Calculations on monoclinic Li<sub>2</sub>FeCrO<sub>4</sub> in C2/m, No. 12 with r²SCAN+U yield a formation energy of -2.17 eV per atom. With HSE, we obtain for cubic cesium tin tribromide a theoretical band gap of 0.68 eV. Calculations on hexagonal diiron phosphide with GGA-PBE yield a net magnetic moment of 0.98 μB per atom. As measured, Fe2P (P-62m) has a saturation moment per atom of 0.98 μB (single crystal, 4.2 K, magnetization along the principal axes). With GGA-PBE, we obtain for rhombohedral Y<sub>2</sub>Zn<sub>2</sub>Ge<sub>2</sub>Te in R-3m, No. 166 a formation energy of -0.73 eV per atom. Calculations on cubic K<sub>4</sub>MgTe<sub>3</sub>O<sub>12</sub> in Im-3m, No. 229 with r²SCAN yield a net magnetic moment of 0.00 μB per atom. With LDA, we obtain for ReO3-type uranium(VI) oxide a net magnetic moment of 0.00 μB per atom. Calculations on orthorhombic LiAsSe<sub>2</sub> in Pnma, No. 62 with r²SCAN yield a density of 4.19 g/cm³, an energy above competing phases of 51 meV/atom and a cohesive energy of 2.96 eV/atom. With HSE, we obtain for orthorhombic Pb<sub>2</sub>Cl<sub>3</sub>F in Cmmm, No. 65 a formation energy of -1.48 eV per atom. With GGA-PBE, we obtain for Cs2SnTe3 in Cmcm a volume of 54.2 Å³ per atom. Calculations on tetragonal HfGa<sub>4</sub> in P4/mmm, No. 123 with GGA-PBE yield a density of 8.45 g/cm³, an energy above competing phases of 23 meV/atom, a cohesive energy of 3.66 eV/atom and a states at Fermi level of 0.36 per eV per atom. With GGA-PBE, we obtain for orthorhombic Nb<sub>5</sub>Ga<sub>13</sub> in Cmmm, No. 65 a density of 7.77 g/cm³, an energy above competing phases of -9 meV/atom, a cohesive energy of 4.15 eV/atom and a states at Fermi level of 0.33 per eV per atom. Calculations on K2NiCl5 in P4/mmm with r²SCAN+U+rVV10 yield a formation energy of -1.46 eV per atom.